Computed values

- ordered Hf$_{0.25}$Zr$_{0.75}$B [Cm, No. 8]: r²SCAN+SOC formation energy from the elements -0.74 eV/atom
- Lu$_{2}$MgSiO$_{6}$ [R$\bar{3}$, No. 148]: MACE-MPA-0 (machine-learned potential) single-crystal elastic constant C44 54.87 GPa, frequency of the highest optical mode at Γ in the computed cell 690.0 cm⁻¹, ν (Hill average) 0.240, polycrystalline longitudinal elastic wave velocity v$_{l}$ 5.077 km s⁻¹, aggregate shear-wave velocity V$_{S}$ 2.970 km s⁻¹, Debye temperature from elastic constants 448.1 K
- MnCo2Ge [Fm-3m], -4.5% biaxial strain in the (001) plane, other dimensions held: DFT (PBEsol) wavenumber of the lowest-lying optical phonon at the Brillouin zone centre (negative if imaginary) 256.7 cm⁻¹
- Ag$_{2}$B [Immm, No. 71]: r2SCAN meta-GGA volume per atom 14.6 Å³/atom
- CdFe$_{2}$Y$_{3}$ [P4/mmm, No. 123]: HSE06 hybrid DFT (remark: doubtful; without LO-TO splitting) maximum zone-center phonon frequency (no LO-TO splitting) 177 cm⁻¹
- ordered In$_{0.5}$Ga$_{0.5}$S [R3m, No. 160], uniaxially strained by +0.5% along [0001]: DFT-LDA calculated energy gap 0.94 eV
- In5GaP2Sb4 [Cm]: PET-MAD-S 1.6 (machine-learned potential) compression modulus 49 GPa
- Ga4BNP4 [R3m]: PET-OMAD-S (machine-learned potential) volume per atom 16.4 Å³/atom
- K2PbBr4 [C2/m]: rev-vdW-DF2 (remark: doubtful: it relaxed to a cell whose proportions differ from the given one's by over 8%) formation energy from the elements -1.68 eV/atom
- CdI2-type SiS2 [P-3m1]: r²SCAN+D3(BJ) volume per atom 18.0 Å³/atom; vs measured: SiS2 (I-42d): volume 21.34 Å³/atom (diffraction)
- BiPb$_{6}$Ca$_{3}$Sb$_{2}$ [C2/m, No. 12]: DFT (PBEsol) D$_{calc}$ 8.814 g/cm^3, mean nearest-neighbour (NN) spacing 3.314 Å, a-axis lattice constant 12.22 Å, length of lattice vector b 6.649 Å, unit cell dimension c 8.450 Å, β (conventional cell) 94.54 degrees
- Al$_{4}$CuAg [P3m1, No. 156]: PET-OMAD-S (machine-learned potential) wavenumber of the lowest-lying optical phonon at the Brillouin zone centre (negative if imaginary) 51.37 cm⁻¹